DFT results

Task: estimate the DFT (PBEsol) result for wurtzite GaAs.
Answer: volume 23 Å³/atom
Experimentally, GaAs (F-43m) has a volume of 22.59 Å³/atom (diffraction).

Task: estimate the DFT (r2SCAN) result for BaMnSb2 (I4/mmm) (-1.5% uniaxial strain along [110]).
Answer: volume 31 Å³/atom
Experimentally, unstrained BaMnSb2 (I4/mmm) has a volume of 31.22 Å³/atom (diffraction).

Q: What does DFT (PBE) give for GeTiO4 (P21/c)?
A: The volume is 10 Å³/atom.

Q: What does PET-OMAD-S (machine-learned potential) give for InSbPAs (Pmm2)?
A: The volume is 22 Å³/atom.